Crystal; Space group; Case; Theory; Result; experiment
cubic gallium(III) phosphide; -; -; TPSS; energy relative to the wurtzite structure -7.07 meV/atom; -
MoSi2-type CuHf2; I4/mmm; (001) in-plane biaxial strain of -1.6%; SevenNet-l3i5 (machine-learned potential); volume 18.5 Å³ per atom; unstrained CuHf2 (I4/mmm): volume 18.64 Å³/atom (diffraction)
ordered W0.5Mo0.5S1.75Se0.25; P3m1; (0001) in-plane biaxial strain of +1%; PBE+D3(BJ); mean electron effective mass 0.65 electron masses; -
zinc-blende carborundum; -; +1% biaxial strain parallel to (001), zero out-of-plane strain; HSE06@PBE; calculated band gap 2.20 eV; unstrained SiC (β (cubic, diamond-type), F-43m): band gap 2.2 eV
As3Ga4N; Cmmm; under an applied pressure of 4 GPa; MACE-MPA-0 (machine-learned potential); volume 16.3 Å³ per atom; -
In3Ga3N4As2; P3m1; +1% biaxial strain in the (10-10) plane, other dimensions held; GGA-PBE; "mean distance to the nearest neighbour 2.205 Å; shortest distance from As to its first shell of neighbours 2.379 Å; longest distance from As to its first shell of neighbours 2.555 Å"; -
ZnCd2Se2Te; P3m1; -; GGA-PBE; elastic Debye temperature 192.7 K; -
Co3Cu2Pt; Cmmm; -; GGA-PBEsol; "density of states within about 0.2 eV of the Fermi level 1.273 states/eV per atom; spin polarisation near the Fermi level -70.19 %; largest spin moment on one atom 1.631 μB"; -